## zinc-blende GaN in F-43m
PET-OMat-S (machine-learned potential) results
volume per atom: 11.8 A^3/atom
measured: GaN (P63mc): volume 11.52 Å³/atom (diffraction)

## HfZrCl8 in P2
DFT (LDA) results
volume per atom: 24.3 A^3/atom

## ordered W0.25Mo0.75Se2 in Pmm2, no. 25
GFN1-xTB (tight binding) results
remark: doubtful: it relaxed to a cell whose proportions differ from the given one's by over 8%
volume per atom: 19.7 A^3/atom

## ordered Hf0.2Ti0.8N in I4/m, no. 87
MACE-MPA-0 (machine-learned potential) results
volume per atom: 10.1 A^3/atom

## PbCr4O9 in P2/c, no. 13
PBE+U results
volume per atom: 10.9 A^3/atom

## Sr2RuSnO6 in I4/m, no. 87, under 10 GPa pressure
SevenNet-0 (machine-learned potential) results
volume per atom: 12.5 A^3/atom

## LaRh3Si2 in P6/mmm, no. 191
DFT-PBEsol results
volume per atom: 16.3 A^3/atom

## ordered AlP0.6As0.4 in I-4m2, no. 119, (110)-plane biaxial strain: -1.5%
DFT-PBEsol results
volume per atom: 21.1 A^3/atom

## InBN2 in P-4m2, no. 115, +1.5% [110] uniaxial strain
PET-MAD-S 1.6 (machine-learned potential) results
volume per atom: 10.0 A^3/atom

## Mg7MnAs4 in P-42m, no. 111, under 1 GPa pressure
DFT-PBE results
volume per atom: 22.6 A^3/atom

## tetragonal SrWO4, +3.6% [001] uniaxial strain
PET-MAD-S 1.6 (machine-learned potential) results
volume per atom: 14.9 A^3/atom

## MnPBr in Pca21, no. 29, ferromagnetic (001) planes stacked antiferromagnetically
DFT (LDA) results
volume per atom: 16.4 A^3/atom